Simulation summary

When Na2 O21 P6 Ta2 (P63/m) is calculated with r2SCAN meta-GGA, the ε(0) is 7.2.
Experiment gives Ag3VO4 (C2/c) a static permittivity of 13 (polycrystal, 92% dense, 298 K, AC impedance spectroscopy). We ran r2SCAN meta-GGA on alpha-silver orthovanadate and found that its ε(0) is 10.4.
We ran r2SCAN and r2SCAN+rVV10 on As1 Ga1 Ge1 Se1 (P3m1) and found that its ε(0) is 10.6.
We ran r2SCAN meta-GGA on In1 La3 S6 (P21212) and found that its ε(0) is 19.0.
We ran r2SCAN and r2SCAN+rVV10 on Ga4 Ge1 Sb2 Se1 (I-42m) and found that its ε(0) is 17.2.
We ran r2SCAN+U and HSE06 on Ca1 Ni2 O4 (P2/c) and found that its ε(0) is 10.0.
When kesterite CZGS is calculated with r2SCAN meta-GGA, the ε(0) is 10.4.
When indium oxide hydroxide (InO(OH)) (Pmn21) is calculated with r2SCAN meta-GGA, the ε(0) is 10.3.